Simulation summary

- CsCl-type RuSi, +2% biaxial strain in the (001) plane: DFT (r2SCAN) density of states within about 0.2 eV of the Fermi level 0.116 states/eV per atom, energy relative to the unstrained cell 17.60 meV/atom, mean in-plane stress, positive in tension 11.42 GPa
- Mg1 O4 S1 (I-4, tetragonal): PET-OMat-S (machine-learned potential) volume 17.9 Å³/atom; vs expt.: Mg1 O4 S1 (Pnma): volume = 11.35 Å³/atom (293 K, diffraction)
- Ge1 Sb2 Se1 Te3, two-dimensional (2D) nanosheet: DFT (r2SCAN) (remark: doubtful) ionization energy 4.63 eV
- CdSe (Fm-3m): DFT (r2SCAN) longitudinal speed of sound in a polycrystal 4.070 km/s, transverse speed of sound in a polycrystal 2.182 km/s, elastic Debye temperature 254.7 K; vs expt.: CdSe (P63mc): longitudinal speed of sound = 3.57 km/s (single crystal, low temperature, resonant Brillouin scattering), transverse speed of sound = 1.54 km/s (300 K), Debye temperature = 181 K
- Au1 B1 Se2 (P3m1, trigonal), -4.5% biaxial strain in the (0001) plane: PBE+D3(BJ) (remark: doubtful) mean Fermi velocity 10.64 10⁵ m/s
- S1 Se1 Zr1 (P3m1, trigonal): PBE+D3(BJ) (remark: without LO-TO splitting) top optical phonon 309 cm-1
- Al3 Ga2 N6 Y1 (P3m1, trigonal): DFT (r2SCAN) (remark: doubtful: the cell is unstable against strain in DFT) elastic constant C11 317.5 GPa, elastic constant C12 109.1 GPa, elastic constant C13 96.44 GPa, elastic constant C33 361.7 GPa, elastic constant C44 -135.0 GPa
- ZrSiO4 (P21/c): DFT (PBEsol) (remark: doubtful) hole mass (harmonic mean over directions) 2.239 m_e
- ordered In0.4Ga0.6Sb (R3m, rhombohedral), +2% biaxial strain in the (0001) plane: DFT (PBE) calculated band gap 0.00 eV; vs expt.: unstrained In0.4Ga0.6Sb (alloy, F-43m): band gap = 0.4 eV (polycrystal, 300 K, electrical and optical)
- cementite-type Co3C: WC (remark: doubtful: it includes the strain energy of another functional's geometry) energy of formation 0.09 eV/atom; vs expt.: formation enthalpy = 3.95 kcal/mol (298 K)
- graphite (C) (P63/mmc), +2% biaxial strain in the (0001) plane: DFT-LDA energy relative to the unstrained cell 25.07 meV/atom, mean in-plane stress, positive in tension 23.79 GPa
- VPt2Ni (P21/m): DFT (PBE) net moment 0.00 μB/atom
- Mg1 Re1 S6 Sr2 (Fm-3m, cubic), started as I4/mmm: MACE-MPA-0 (machine-learned potential) energy relative to the Fm-3m structure 0.00 meV/atom
- TiTaC2 (R-3m), +1% biaxial strain in the (0001) plane: DFT (PBEsol) density of states within about 0.2 eV of the Fermi level 0.297 states/eV per atom, mean Fermi velocity 6.639 10⁵ m/s, energy relative to the unstrained cell 3.845 meV/atom, mean in-plane stress, positive in tension 6.029 GPa
- alpha′-NaV2O5, started as Pmmn: PBE+U (remark: doubtful: it includes the strain energy of another functional's geometry) energy relative to the Cmcm structure -16.71 meV/atom
- ordered In0.4Ga0.2Al0.4Sb (R3m, rhombohedral): HSEsol calculated band gap 0.60 eV
- Se4 Sn1 W1 (P-6m2, hexagonal): DFT-LDA (remark: without LO-TO splitting) top optical phonon 277 cm-1
- ordered Mg1.5Cd0.5NI (Cmm2, orthorhombic), +2.4% uniaxial strain along [010]: PBE+D3 energy relative to the unstrained cell 4.036 meV/atom, uniaxial stress, positive in tension 2.332 GPa
- Ag2 Ge1 Li1 (Fm-3m, cubic), on the lattice of LiPd2Ge: SevenNet-l3i5 (machine-learned potential) shear modulus (Hill average) 29.71 GPa, Young's modulus (Hill average) 84.48 GPa, elastic constant C11 188.6 GPa, elastic constant C12 175.6 GPa, elastic constant C44 70.74 GPa, Poisson's ratio (Hill average) 0.422
- Pd1 Pt1 Sn8 (C222, orthorhombic), -1.5% uniaxial strain along [100]: LAK density of states within about 0.2 eV of the Fermi level 0.352 states/eV per atom, energy relative to the unstrained cell 1.540 meV/atom, uniaxial stress, positive in tension -0.676 GPa
- Pb2ZrTiO6 (P4/mmm): DFT (PBEsol) energy of formation -2.43 eV/atom
- ordered CsSnBr1.5I1.5 (Cmmm, orthorhombic), -0.5% uniaxial strain along [100]: DFT (PBEsol) (remark: doubtful: the gap is so narrow that the bands may be crossed or inverted) calculated smallest direct gap 0.079 eV; vs expt.: unstrained CsSnBr1.5I1.5 (alloy, Pm-3m): band gap = 1.56 eV (diffuse reflectance)
- InScN2 (P-4m2): DFT-LDA (remark: doubtful: it includes the strain energy of another functional's geometry) energy of formation -1.04 eV/atom
- Li1 Na1 O1 (P63/mmc, hexagonal): DFT-LDA volume 9.9 Å³/atom